[GGA-PBE] HfZr2TiO8 [P-42m], -0.75% biaxial strain in the (001) plane: unit-cell edge length a = 5.063 Å, lattice constant c = 5.120 Å, calculated density = 6.793 g/cm3, mean nearest-neighbour (NN) spacing = 2.005 Å, shortest Ti–X distance (X in the first shell) = 1.868 Å, largest Ti–ligand distance in the first coordination shell = 1.868 Å
[GGA-PBEsol] CoNiGeSi [Pmn2_1]: unit-cell edge length a = 3.213 Å, unit cell dimension b = 5.257 Å, lattice constant c = 5.794 Å, calculated density = 7.411 g/cm3, mean nearest-neighbour (NN) spacing = 2.282 Å
[GGA-PBEsol] AgO [P42/mmc], -0.75% biaxial strain in the (001) plane: unit-cell edge length a = 3.202 Å, lattice constant c = 5.521 Å, calculated density = 7.266 g/cm3, mean nearest-neighbour (NN) spacing = 2.114 Å, shortest Ag–X distance (X in the first shell) = 2.114 Å, largest Ag–ligand distance in the first coordination shell = 2.114 Å; vs experiment: unstrained AgO (P21/c): density 7.44 g/cm³ (293 K)
[GGA-PBEsol] CoAg2Cu [P2/m], (010) plane strained biaxially by -1.6%: unit-cell edge length a = 4.605 Å, unit cell dimension b = 2.700 Å, lattice constant c = 4.692 Å, calculated density = 10.25 g/cm3, mean nearest-neighbour (NN) spacing = 2.662 Å, shortest Co–X distance (X in the first shell) = 2.662 Å
[r2SCAN meta-GGA] TiW2NbC4 [Pmm2]: unit-cell edge length a = 2.972 Å, unit cell dimension b = 5.632 Å, lattice constant c = 5.182 Å, calculated density = 10.65 g/cm3, mean nearest-neighbour (NN) spacing = 2.189 Å, shortest Nb–X distance (X in the first shell) = 2.247 Å
[DFT-LDA] WAs2O7 [P2_1/c]: unit-cell edge length a = 7.150 Å, unit cell dimension b = 7.357 Å, lattice constant c = 10.41 Å, calculated density = 5.446 g/cm3, mean nearest-neighbour (NN) spacing = 1.741 Å, lattice parameter β (conventional cell) = 97.03 deg
[GGA-PBE] PdCo3Si8 [R-3m], at p = 7.5 GPa: unit-cell edge length a = 3.771 Å, lattice constant c = 38.09 Å, calculated density = 5.392 g/cm3, mean nearest-neighbour (NN) spacing = 2.276 Å, ⟨dNN⟩ (Pd site, 8-fold coordination) = 2.463 Å
[GGA-PBE] Ta2W3MoN6 [Amm2], ε_[010] = +3%, uniaxial: unit-cell edge length a = 5.738 Å, unit cell dimension b = 2.988 Å, lattice constant c = 14.99 Å, calculated density = 14.12 g/cm3, mean nearest-neighbour (NN) spacing = 2.198 Å, shortest N–X distance (X in the first shell) = 2.175 Å
[GGA-PBE] AlSbO4 [P3121], at 3 GPa: unit-cell edge length a = 5.073 Å, lattice constant c = 11.76 Å, calculated density = 4.042 g/cm3, mean nearest-neighbour (NN) spacing = 1.784 Å, shortest Sb–X distance (X in the first shell) = 1.885 Å, largest Sb–ligand distance in the first coordination shell = 1.895 Å
[GGA-PBEsol] BaSrZr2O6 [P4/mmm]: unit-cell edge length a = 4.162 Å, lattice constant c = 8.322 Å, calculated density = 5.798 g/cm3, mean nearest-neighbour (NN) spacing = 2.244 Å
[r2SCAN meta-GGA] NbWGe2 [Pmmm], at 3 GPa: unit-cell edge length a = 3.386 Å, unit cell dimension b = 3.988 Å, lattice constant c = 4.699 Å, calculated density = 11.04 g/cm3, mean nearest-neighbour (NN) spacing = 2.616 Å, ⟨dNN⟩ (Ge site, 12-fold coordination) = 2.864 Å
[r2SCAN meta-GGA] Pb2FeTaO6 (lead ferrotantalate) [Fm-3m], without spin polarization: unit-cell edge length a = 7.838 Å, calculated density = 10.31 g/cm3, mean nearest-neighbour (NN) spacing = 2.105 Å
[DFT-LDA] MgCdZn2O4 [Pm], ε_[001] = +1%, uniaxial: unit-cell edge length a = 5.270 Å, unit cell dimension b = 3.260 Å, lattice constant c = 11.60 Å, calculated density = 5.523 g/cm3, mean nearest-neighbour (NN) spacing = 1.972 Å, shortest Cd–X distance (X in the first shell) = 2.137 Å
[r2SCAN meta-GGA] HfZrTiN3 [P3m1], (0001) plane strained biaxially by +0.8%: unit-cell edge length a = 3.184 Å, lattice constant c = 15.30 Å, calculated density = 8.893 g/cm3, mean nearest-neighbour (NN) spacing = 2.223 Å, shortest N–X distance (X in the first shell) = 2.167 Å, largest N–ligand distance in the first coordination shell = 2.311 Å
[PBE+U] NaCrMnO4 [Pnma]: unit-cell edge length a = 9.159 Å, unit cell dimension b = 2.952 Å, lattice constant c = 10.66 Å
[GGA-PBE] hexagonal zinc monosulfide, initialized in the wurtzite phase: unit-cell edge length a = 3.843 Å, lattice constant c = 6.302 Å, calculated density = 4.016 g/cm3, mean nearest-neighbour (NN) spacing = 2.355 Å, minimum nearest-neighbour distance for Zn = 2.355 Å; vs experiment: a = 3.823 Å (298 K, powder X-ray diffraction), density 4.09 g/cm³ (wurtzite 2H, X-ray density)